Calculated properties

We ran PBEsol on Sr2CdTeO6 in C2/m (on the lattice of Sr2MgTeO6) (remark: doubtful) and found that its harmonic mean of the directional hole effective masses is 0.940 m_e.
We ran r2SCAN on rhombohedral C1 Mo1 N1 Ti1 in R3m, #160 and found that its average DOS within approximately ±0.2 eV of the Fermi level is 0.371 states/eV per atom and its mean magnitude of the group velocity on the Fermi surface is 5.471 10⁵ m/s.
When trigonal ordered SnS1.5Se0.5 in P3m1, #156 (shear strain of +2.25% between the [11-20] and [1-100] directions) is calculated with MACE-MPA-0+D3(BJ) (machine-learned potential), the strain energy is 1.515 meV/atom and the stress in shear is 0.923 GPa.
When Ag3Cl2Br in Immm is calculated with revPBE, the enthalpy of formation is -0.44 eV/atom.
When rhombohedral ordered RuGe0.75Si0.25 in R3, #146 is calculated with PBE (remark: doubtful: the gap is so narrow that the bands may be crossed or inverted), the calculated bandgap is 0.13 eV.
We ran PBE on monoclinic V2O5 (vanadia) in P2/m, #10 (pressure: 5 GPa) and found that its volume per atom is 12.7 Å³ per atom. Experiment gives V2O5 (Pmmn) at ambient pressure a volume of 12.80 Å³/atom (292 K, diffraction).
We ran PET-OMat-S (machine-learned potential) on tetragonal Ge2 Sc1 Ta1 Te2 in P4mm, #99 and found that its enthalpy of formation is -0.52 eV/atom.
We ran PBE on rock-salt YSb in Fm-3m and found that its volume per atom is 29.8 Å³ per atom. As measured, it has a volume of 29.28 Å³/atom (diffraction).
When LiInO2 in P63/mmc is calculated with LDA, the enthalpy of formation is -1.91 eV/atom.
We ran LDA on rhombohedral Hg1 Pb1 Te2 in R-3m, #166 and found that its average DOS within approximately ±0.2 eV of the Fermi level is 0.301 states/eV per atom, its mean magnitude of the group velocity on the Fermi surface is 6.966 10⁵ m/s, its Hill shear modulus is 20.46 GPa, its VRH Young's modulus is 55.40 GPa, its elastic constant C11 is 88.92 GPa and its elastic constant C12 is 50.52 GPa.
When rhombohedral Bi1 Sb1 Se2 Te1 in R3m, #160 (-1.2% equibiaxial strain in (0001)) is calculated with LDA, the volume per atom is 27.8 Å³ per atom.
We ran HSE06@PBE on trigonal Cd1 Mg1 O6 Zn4 in P3m1, #156 (+1.6% (0001) biaxial strain, out-of-plane dimension fixed) and found that its calculated minimum direct band gap is 1.889 eV.
When a 2D sheet of Bi2S3 (bismuth trisulfide) (ε = +6% along the shortest lattice translation, zero transverse strain) is calculated with PBE+D3 (remark: doubtful), the harmonic mean of the directional hole effective masses is 0.813 m_e.
When orthorhombic Ba2 In1 Ni1 O5 in Fmmm, #69 is calculated with PBE+U, the magnetic moment is 0.11 μ_B/atom.
When orthorhombic Na2PbO2 (sodium plumbite) in P212121, #19 is calculated with PBE+D3(BJ), the harmonic mean of the directional hole effective masses is 1.061 m_e.
We ran r2SCAN+rVV10 on orthorhombic Ga1 In1 N4 Sc2 in Cmmm, #65 and found that its Hill shear modulus is 135.2 GPa, its VRH Young's modulus is 332.3 GPa, its Hill-averaged Poisson ratio is 0.229, its longitudinal sound velocity v_l (polycrystalline) is 7.949 km s⁻¹ and its aggregate shear-wave velocity V_S is 4.711 km s⁻¹.